crystal & space group & method & remark & DMFT luminous transmittance of a 10 nm thick metallic film [%] & energy gap of the paramagnetic phase in the DMFT optical-response calculation [eV] & ratio of DMFT to DFT optical spectral weight up to 0.5 eV [%] & DMFT absorption coefficient at 5000 nm [per μm] & DMFT reflectance at 5000 nm [%] & share of incident solar energy absorbed by a flat surface in DMFT [%] & measured \\
\hline
ScMnSi & P6̄2m, no. 189 & r2SCAN+DMFT at 600 K with a fixed double counting & - & 28 & 0.0 & 65 & 20.5 & 78 & 47.3 & - \\
Mn₄Fe₃Al & Immm, no. 71 & r2SCAN+DMFT at 600 K with a fixed double counting & - & 20 & 0.0 & 61 & 29.5 & 84 & 33.6 & - \\
Fe3GaSi2 & P6/mmm & r2SCAN+DMFT at 600 K with a fixed double counting & - & 33 & 0.0 & 71 & 33.5 & 85 & 46.1 & - \\
NdFe₄Sb₁₂ & Im3̄, no. 204 & r2SCAN+DMFT at 600 K with no U on the anions and a fixed double counting & 4f levels left out & 11 & 0.0 & 79 & 8.8 & 60 & 42.6 & - \\
Mn2FeSn3 & Cmmm & r2SCAN+DMFT at 600 K with a fixed double counting & - & 22 & 0.0 & 56 & 19.8 & 77 & 44.8 & - \\
Hf₂Mn & Fd3̄m, no. 227 & r2SCAN+DMFT at 600 K with a fixed double counting & - & 20 & 0.0 & 103 & 20.3 & 78 & 39.1 & - \\
TbFe2B2 & I4/mmm & r2SCAN+DMFT at 600 K with a fixed double counting & 4f levels left out & 22 & 0.0 & 81 & 33.7 & 89 & 46.6 & - \\
CaFe₄Sb₁₂ & Im3̄, no. 204 & r2SCAN+DMFT at 600 K with no U on the anions and a fixed double counting & - & 12 & 0.0 & 76 & 14.3 & 71 & 44.1 & band gap 0 eV (filled skutterudite, a metal, no gap) \\
La₂Mn₂Si₂N & C2/m, no. 12 & r2SCAN+DMFT at 600 K with no U on the anions and a fixed double counting & - & 31 & 0.0 & 97 & 19.0 & 77 & 49.8 & - \\
Co₂MnSn & Fm3̄m, no. 225 & r2SCAN+DMFT at 600 K with a fixed double counting & - & 27 & 0.0 & 46 & 20.5 & 78 & 42.4 & - \\
ErMn2B6 & Immm & r2SCAN+DMFT at 600 K with a fixed double counting & 4f levels left out & 30 & 0.0 & 90 & 27.1 & 84 & 44.3 & - \\
B2 MnNi & Pm-3m & r2SCAN+DMFT at 600 K with a fixed double counting & - & 21 & 0.0 & 41 & 27.9 & 84 & 33.1 & MnNi (L1_0, P4/mmm): band gap 0 eV (a metal, no gap) \\
Mn₃Si & I4̄, no. 82 & r2SCAN+DMFT at 600 K with a fixed double counting & - & 26 & 0.0 & 79 & 22.9 & 80 & 42.1 & Mn3Si (Fm-3m): band gap 0 eV (metallic, no gap) \\
Cu2Sb-type MnAlGe & P4/nmm & r2SCAN+DMFT at 600 K with a fixed double counting & - & 26 & 0.0 & 59 & 16.1 & 73 & 50.4 & band gap 0 eV (metallic, no gap) \\
FeAlSi & I4mm, no. 107 & r2SCAN+DMFT at 600 K with a fixed double counting & - & 21 & 0.0 & 73 & 17.9 & 78 & 53.5 & - \\
MnFeGa & Pnma, no. 62 & r2SCAN+DMFT at 600 K with a fixed double counting & - & 24 & 0.0 & 62 & 23.2 & 81 & 42.4 & - \\